Simulation summary

Ru<sub>3</sub>CoNi<sub>4</sub> [P4/mmm, no. 123] by SCAN (remark: doubtful: it includes the strain energy of another functional's geometry) → formation enthalpy 0.2 eV atom⁻¹
strontium metatantalate (SrTa<sub>2</sub>O<sub>6</sub>) [C2/m, no. 12], (100) plane strained biaxially by +1.5% by HSE → maximum first-shell bond length around tantalum 2.208 Å, (100) out-of-plane strain -0.977 %
Cu<sub>6</sub>In<sub>2</sub>SnSb [P-6m2, no. 187] by BLYP (remark: doubtful: it includes the strain energy of another functional's geometry) → formation enthalpy 0.3 eV atom⁻¹
SrNbF<sub>6</sub> [Fm-3m, no. 225] by r²SCAN → formation enthalpy -3.6 eV atom⁻¹
Sc<sub>6</sub>ZrTi [Pmm2, no. 25] by r²SCAN → V/N 24 Å3/atom
Ni<sub>6</sub>SiGe [P4/mmm, no. 123], -2% strain applied along the [100] axis by OFR2 → V/N 11 Å3/atom
IrRhSi<sub>2</sub> [P2<sub>1</sub>/m, no. 11] by r²SCAN → theoretical electronic band gap 0.0 eV
Sc<sub>6</sub>In<sub>2</sub>BN [P4/mmm, no. 123] by r²SCAN → formation enthalpy -0.9 eV atom⁻¹
PtNi2Ga [I-4m2], at 7.5 GPa by GGA-PBEsol → V/N 12 Å3/atom
fergusonite lutetium niobate [C2/c, no. 15], -1% strain applied along the [010] axis by r2SCAN+SOC → electron band mass 1.82 m_0
Li2MnCl4 [I-4] by SCAN (remark: doubtful) → reciprocal of the direction-averaged inverse hole effective mass 3.546 m_0
TaRu2Co [Pmm2] by r²SCAN → density 13.47 g cm⁻³, mean nearest-neighbor separation 2.637 Å, lattice constant a 3.789 Å, lattice parameter b 3.815 Å, length of lattice vector c 7.540 Å, average Ta-site bond length (12 nearest neighbors) 2.681 Å
Ga<sub>4</sub>BP<sub>5</sub> [R3m, no. 160], under 9 GPa pressure by RS-DDH → theoretical minimum direct energy gap 1.468 eV
CsAuHgSe<sub>2</sub> [Cmme, no. 67] by DD-RSH-CAM → theoretical minimum direct energy gap 2.869 eV
MgZn<sub>5</sub>SiO<sub>8</sub> [Immm, no. 71] by TM (remark: doubtful: it includes the strain energy of another functional's geometry) → formation enthalpy -1.9 eV atom⁻¹
V2PdSi2 [P4/mbm], -0.75% biaxial strain in the (001) plane by r²SCAN → average DOS within approximately ±0.2 eV of the Fermi level 0.834 states/eV per atom, strain energy 1.416 meV atom⁻¹, average of the two in-plane principal stresses (tension taken as positive) -2.216 GPa
ilmenite-type ZnSnO3 [R-3], +0.5% uniaxial strain along [0001] by PBE0@PBE → theoretical minimum direct energy gap 4.143 eV; vs measured: unstrained ZnSnO3 (R-3): optical gap = 3.7 eV (at an unstated temperature, by optical absorption)
NbV<sub>2</sub>S<sub>2</sub>Se<sub>4</sub> [P3m1, no. 156], nonmagnetic calculation by r2SCAN+D3(BJ) (remark: doubtful: the average over energy may be far from the value at the Fermi level itself, and can even change the other way) → average DOS within approximately ±0.4 eV of the Fermi level 0.738 states/eV per atom
Ag3SO4F [P-43m], -1.2% biaxial strain in the (001) plane by LDA → V/N 13 Å3/atom
PuIr<sub>3</sub>B<sub>2</sub> [P6/mmm, no. 191], (0001) plane strained biaxially by +1.6% by MACE-MPA-0 (machine-learned potential) → lowest zone-center optical phonon frequency (negative if imaginary) 67.17 cm⁻¹
CaZnSiGeN<sub>4</sub> [I-4, no. 82], (001) plane strained biaxially by +1% by r²SCAN → strain energy 0.932 meV atom⁻¹, average of the two in-plane principal stresses (tension taken as positive) 1.241 GPa
MgCr5O8 [F-43m] by GGA-PBEsol → magnetic moment 1.1 μB per atom
Ir<sub>4</sub>N [Pm-3m, no. 221] by revTPSS → average DOS within approximately ±0.2 eV of the Fermi level 1.418 states/eV per atom
RbKGe2H6 [Pm] by GGA-PBEsol → Debye temperature derived from elastic moduli 216.1 K